{"compound": "cubic spinel Cr2CuO4", "system": "(111) plane strained biaxially by +0.75%", "method": "DFT (PBE)", "largest local magnetic moment (spin contribution) [Bohr magnetons]": 2.631, "E(ε) − E(0) [meV atom⁻¹]": 0.868, "average in-plane stress (σ_xx + σ_yy)/2 (tensile > 0) [GPa]": 2.010, "observed": "unstrained Cr2CuO4 (Fddd): ordered moment = 2.61 μB (for Cr, 2 K, neutron powder diffraction)"}
{"compound": "Al2GaGdO6", "space_group": "R3", "method": "DFT (PBE)", "largest local magnetic moment (spin contribution) [Bohr magnetons]": 6.772}
{"compound": "Nb3Cr2In4", "space_group": "P63/mcm", "method": "DFT (PBE)", "largest local magnetic moment (spin contribution) [Bohr magnetons]": 3.070}
{"compound": "CrCuO2", "space_group": "C2/m", "system": "(001) plane strained biaxially by +1%", "method": "PW91", "largest local magnetic moment (spin contribution) [Bohr magnetons]": 2.713, "observed": "unstrained CrCuO2 (R-3m): ordered moment = 2.8 μB (single crystal, for Cr, 5 K, neutron diffraction)"}
{"compound": "ZnSn2CuO4", "space_group": "P4/nmm", "method": "PBE+D3(BJ)", "remark": "doubtful", "largest local magnetic moment (spin contribution) [Bohr magnetons]": 0.181}
{"compound": "FeBi2ScO6", "space_group": "R3", "system": "uniaxial strain ∥ [0001]: -1.2%", "method": "PBEsol+U", "largest local magnetic moment (spin contribution) [Bohr magnetons]": 4.180}
{"compound": "MnMgTe2", "space_group": "P3m1", "system": "in the unit cell of MgZnTe2", "method": "DFT (PBEsol)", "largest local magnetic moment (spin contribution) [Bohr magnetons]": 4.145}
{"compound": "AgCrO2", "space_group": "C2/m", "system": "-3% biaxial strain in the (100) plane", "method": "LAK", "largest local magnetic moment (spin contribution) [Bohr magnetons]": 2.808}
{"compound": "CoFe2O4", "space_group": "Fd-3m", "system": "+1.5% biaxial strain in the (001) plane, other dimensions held", "method": "LAK", "largest local magnetic moment (spin contribution) [Bohr magnetons]": 4.170}
{"compound": "rutile VO2", "space_group": "P42/mnm", "method": "PBEsol+U", "largest local magnetic moment (spin contribution) [Bohr magnetons]": 0.974}
{"compound": "SbFeO2F2", "space_group": "C2/c", "system": "P = 6 GPa", "method": "DFT-LDA", "largest local magnetic moment (spin contribution) [Bohr magnetons]": 3.821}
{"compound": "zircon-type VGdO4", "system": "+2% equibiaxial strain in (001), other strain components zero", "method": "DFT (PBE)", "largest local magnetic moment (spin contribution) [Bohr magnetons]": 6.781, "E(ε) − E(0) [meV atom⁻¹]": 7.381, "average in-plane stress (σ_xx + σ_yy)/2 (tensile > 0) [GPa]": 4.315}
{"compound": "CoCl2", "system": "sheet, +4% uniaxial strain along a shortest lattice vector, other dimensions held", "method": "WC", "largest local magnetic moment (spin contribution) [Bohr magnetons]": 2.490}
{"compound": "Sr2CrMoO6", "space_group": "Fm-3m", "method": "DFT (PBEsol)", "remark": "doubtful: differences from other cells or methods may come from unequal k-meshes, smearings or other settings", "largest local magnetic moment (spin contribution) [Bohr magnetons]": 1.875}
{"compound": "R-phase FeBiO3", "system": "P = 5 GPa", "method": "mBJ", "largest local magnetic moment (spin contribution) [Bohr magnetons]": 3.997, "observed": "FeBiO3 (perovskite, R3c) at ambient pressure: ordered moment = 3.7 μB (for Fe, neutron diffraction)"}
{"compound": "MoZrNb2O8", "space_group": "Pmm2", "method": "revTPSS", "largest local magnetic moment (spin contribution) [Bohr magnetons]": 1.733}
{"compound": "HfMnO3", "space_group": "R3c", "method": "DFT (PBE)", "remark": "not the ground state", "largest local magnetic moment (spin contribution) [Bohr magnetons]": 4.324}
{"compound": "Sn3Mn4MgK2", "space_group": "I4/mmm", "method": "DFT (PBE)", "largest local magnetic moment (spin contribution) [Bohr magnetons]": 3.620}
{"compound": "WGdBa2O6", "space_group": "I4/mmm", "method": "PBE+U", "largest local magnetic moment (spin contribution) [Bohr magnetons]": 6.840}
{"compound": "Li2FeVF7", "space_group": "Imm2", "method": "r2SCAN meta-GGA", "largest local magnetic moment (spin contribution) [Bohr magnetons]": 3.790}
{"compound": "MnSb2Se2Te2", "system": "2D slab", "method": "HSE06 hybrid DFT", "largest local magnetic moment (spin contribution) [Bohr magnetons]": 4.427}
{"compound": "Ni17Sr5Ge8", "space_group": "Amm2", "method": "DFT (PBE)", "largest local magnetic moment (spin contribution) [Bohr magnetons]": 0.000}
{"compound": "Mn2FeTaO6", "space_group": "R3", "method": "r2SCAN meta-GGA", "largest local magnetic moment (spin contribution) [Bohr magnetons]": 4.510}
{"compound": "MoK3Br6", "space_group": "Fm-3m", "method": "DFT (PBEsol)", "largest local magnetic moment (spin contribution) [Bohr magnetons]": 2.293}
{"compound": "VSe", "space_group": "R-3m", "method": "DFT (PBE)", "remark": "doubtful", "largest local magnetic moment (spin contribution) [Bohr magnetons]": 2.483}
{"compound": "Mn2AsCl", "space_group": "P4mm", "system": "+2.4% biaxial strain in the (001) plane", "method": "DFT-LDA", "largest local magnetic moment (spin contribution) [Bohr magnetons]": 3.369}
{"compound": "Nb3Mn2Si", "space_group": "Fd-3m", "method": "DFT (PBE)", "largest local magnetic moment (spin contribution) [Bohr magnetons]": 0.490}
{"compound": "CrSiTe3", "system": "sheet, +3% biaxial strain in its plane", "method": "DFT-LDA", "largest local magnetic moment (spin contribution) [Bohr magnetons]": 3.589}
{"compound": "VCaS3", "space_group": "P4mm", "system": "ferromagnetic order", "method": "SCAN", "largest local magnetic moment (spin contribution) [Bohr magnetons]": 1.223}
{"compound": "GaFeO3", "space_group": "R32", "method": "r2SCAN meta-GGA", "largest local magnetic moment (spin contribution) [Bohr magnetons]": 3.794, "observed": "GaFeO3 (Pc2_1n, Pna21): ordered moment = 4.5 μB (for Fe, Fe2 site)"}
{"compound": "MnCdTe2", "space_group": "Cm", "system": "[100]–[010] shear strain: +2.25%", "method": "LDA (VWN)", "largest local magnetic moment (spin contribution) [Bohr magnetons]": 4.094}
{"compound": "CoY2O4", "space_group": "Cmce", "method": "r2SCAN meta-GGA", "largest local magnetic moment (spin contribution) [Bohr magnetons]": 2.540}